Computed values

DFT-HSE06 predicts that Ti2TcO6 in P2/m, No. 10 has a calculated E_gap of 2.23 eV. r²SCAN+rVV10 predicts that Rh3SbTe5 in P2/m, No. 10 has a calculated E_gap of 0.00 eV. r²SCAN+rVV10 gives Mo5S16 in P1, No. 1 a calculated E_gap of 1.54 eV. r²SCAN+U gives Fe2OsO6 in P42/mnm, No. 136 a calculated E_gap of 0.00 eV. DFT-HSE06 predicts that Ba3Re2O9 in R-3m, No. 166 has a calculated E_gap of 0.95 eV. DFT-r2SCAN predicts that NaAg3O2F2 in Pbam, No. 55 (spin polarization neglected) has a calculated E_gap of 0.24 eV. DFT-HSE06 predicts that MgThN2 in R-3m, No. 166 has a calculated E_gap of 2.44 eV. DFT-HSE06 gives La3Mg6Sb7O28 in P-1, No. 2 a calculated E_gap of 3.09 eV. DFT-r2SCAN predicts that Y2WN4 in P21/c, No. 14 has a calculated E_gap of 2.22 eV. DFT-HSE06 predicts that Ag3Fe3Sc2O3F12 in R32, No. 155 has a calculated E_gap of 2.48 eV. DFT-r2SCAN gives Li3Mn4CuP4 in P4/nmm, No. 129 a calculated E_gap of 0.00 eV. r²SCAN+rVV10 predicts that ZnIn2SnO6 in P-3m1, No. 164 has a calculated E_gap of 1.59 eV. DFT-r2SCAN gives Li14ZnSn in P4/mmm, No. 123 a calculated E_gap of 0.00 eV. DFT-r2SCAN gives LaRhB in Amm2, No. 38 a calculated E_gap of 0.00 eV. DFT-HSE06 predicts that Li6Tc3N6HF2 in P63/mcm, No. 193 has a calculated E_gap of 1.37 eV. r²SCAN+rVV10 gives CuPt3CrS5 in C2/m a calculated E_gap of 0.64 eV. HSE06+D3 gives BaSbS2F in Pnma, No. 62 a calculated E_gap of 1.01 eV. DFT-HSE06 predicts that Ti3O5 in C2/c has a calculated E_gap of 1.92 eV. As measured, Ti3O5 (C2/m) has a band gap of 0.3 eV (single crystal, 295 K, onset of optical conductivity from polarized reflectivity). DFT-r2SCAN predicts that Cr3Rh5 in Amm2 has a calculated E_gap of 0.00 eV. DFT-r2SCAN gives Mn2Pd2AlGe in P4/mmm, No. 123 a calculated E_gap of 0.00 eV. r²SCANh gives Mg3WO6 in P21/c, No. 14 a calculated E_gap of 4.51 eV. DFT-r2SCAN predicts that NaSbO3 in I41 has a calculated E_gap of 2.97 eV. Experiment gives NaSbO3 (ilmenite, R-3) a band gap of 3.6 eV. r²SCAN+rVV10 gives BiRh3S6 in P21/c, No. 14 a calculated E_gap of 0.10 eV. DFT-r2SCAN predicts that Pt2CoGa in I4/mmm, No. 139 has a calculated E_gap of 0.00 eV.